DFT results

Formula, Symmetry, Case, observed, Method, Remark, Result
W3RuS4, "P-1, no. 2", -, -, DFT (r2SCAN), -, formation energy -0.39 eV/atom
NaZrPO5, "C2/c, no. 15", +3.6% biaxial strain in the (001) plane, -, BLYP, doubtful, hole mass (harmonic mean over directions) 0.928 m_e
AgAl2S4, "P-42m, no. 111", -, -, HISS, -, theoretical band gap 0.00 eV
GdMn2Si2, "I4/mmm, no. 139", -0.8% biaxial strain in the (001) plane, -, DFT (PBEsol), -, strain normal to the (001) plane 0.654 %
wurtzite InP, "P6_3mc, no. 186", -0.8% biaxial strain in the (10-10) plane, unstrained InP (F-43m): volume 25.27 Å³/atom (diffraction), GFN1-xTB (tight binding), -, volume 26.5 Å³/atom
TiNbCo2Cu, "P4_2/mnm, no. 136", -, -, PET-OMat-S (machine-learned potential), -, transverse speed of sound in a polycrystal 2.648 km/s; elastic Debye temperature 369.8 K
Cu2CdSnO4, Imm2, -, -, DFT (PBEsol), not the ground state, magnetic moment 0.08 μB/atom
Os2Ni9As, "P4/mmm, no. 123", -, -, PET-OMat-S (machine-learned potential), without LO-TO splitting, highest zone-center phonon 248 cm-1
ScCoC, "P4_2/mmc, no. 131", spins alternating (110) planes, -, r2SCAN+SOC, doubtful, magnetic moment 0.00 μB/atom
ordered Cs0.5Na0.5Te0.5Se0.5, "P3m1, no. 156", -, -, MS1, -, volume 41.8 Å³/atom
GdScO3, "P6_3/mmc, no. 194", -, -, TPSSh, -, largest spin moment on one atom 6.727 μB
Mg2C3, Pnnm, at 3 GPa, -, mTASK, -, onset of strong absorption (10 per μm) 4.003 eV; reflectance at 589 nm 15.88 %; refractive index at 589 nm 2.325; extinction coefficient at 589 nm 0.000; refractive index at 193 nm 1.499; extinction coefficient at 193 nm 1.831